Computed values

When ZrGe5N8 in R-3m is calculated with PET-OMat-S+D3(BJ) (machine-learned potential), the polycrystalline shear modulus in the Voigt-Reuss-Hill approximation is 140.2 GPa, the Hill-averaged Young's modulus is 341.2 GPa, the C11 is 429.6 GPa, the C12 is 98.64 GPa, the C13 is 94.98 GPa and the C33 is 376.4 GPa.
When PbCdLi2 in Fm-3m is calculated with PET-OMat-S (machine-learned potential), the polycrystalline shear modulus in the Voigt-Reuss-Hill approximation is 12.64 GPa, the Hill-averaged Young's modulus is 33.48 GPa, the C11 is 36.70 GPa, the C12 is 29.35 GPa, the C44 is 26.97 GPa and the Poisson's ratio (Voigt–Reuss–Hill average) is 0.325.
When zinc-blende AlN is calculated with PBEsol, the polycrystalline shear modulus in the Voigt-Reuss-Hill approximation is 116.9 GPa, the Hill-averaged Young's modulus is 291.5 GPa, the C11 is 276.2 GPa, the C12 is 150.2 GPa and the C44 is 176.5 GPa. In experiments on AlN (P63mc), the shear modulus is 130 GPa (polycrystal, ultrasonic) and the Young's modulus is 308 GPa (ceramic, 298 K, dense).
We ran PET-MAD-S 1.6 (machine-learned potential) on TaScP2 in P3m1 and found that its polycrystalline shear modulus in the Voigt-Reuss-Hill approximation is 75.02 GPa, its Hill-averaged Young's modulus is 188.6 GPa, its highest zone-center phonon frequency of the computed cell is 437.2 cm^-1 and its total energy with respect to the P-6m2 configuration with 30% unlike-atom pairs is 20.62 meV atom⁻¹.
When MnCoP in P-62m is calculated with SevenNet-l3i5 (machine-learned potential), the polycrystalline shear modulus in the Voigt-Reuss-Hill approximation is 68.79 GPa, the Hill-averaged Young's modulus is 175.1 GPa, the C11 is 241.9 GPa, the C12 is 121.4 GPa, the C13 is 90.59 GPa and the C33 is 136.0 GPa.
We ran PET-OMAD-S+D3(BJ) (machine-learned potential) on α-MgCl2 and found that its polycrystalline shear modulus in the Voigt-Reuss-Hill approximation is 12.98 GPa, its Hill-averaged Young's modulus is 33.30 GPa, its C11 is 75.16 GPa, its C12 is 20.66 GPa, its C13 is 10.88 GPa and its C33 is 26.85 GPa.
When NbN in I41md is calculated with LDA, the polycrystalline shear modulus in the Voigt-Reuss-Hill approximation is 257.9 GPa, the Hill-averaged Young's modulus is 622.8 GPa, the C11 is 758.6 GPa, the C12 is 168.9 GPa and the C13 is 165.1 GPa. Measurements on NbN (hexagonal epsilon-NbN, P63/mmc) find a shear modulus of 200.5 GPa (ceramic, 300 K, ultrasonic interferometry). Measurements on NbN (ε, hexagonal, P63/mmc) find a Young's modulus of 480 GPa.
When Sr3Nb2SnO9 in P4/mmm is calculated with MACE-MPA-0 (machine-learned potential), the polycrystalline shear modulus in the Voigt-Reuss-Hill approximation is 74.36 GPa, the Hill-averaged Young's modulus is 190.7 GPa, the C11 is 288.7 GPa, the C12 is 69.00 GPa, the C13 is 77.25 GPa and the C33 is 287.5 GPa.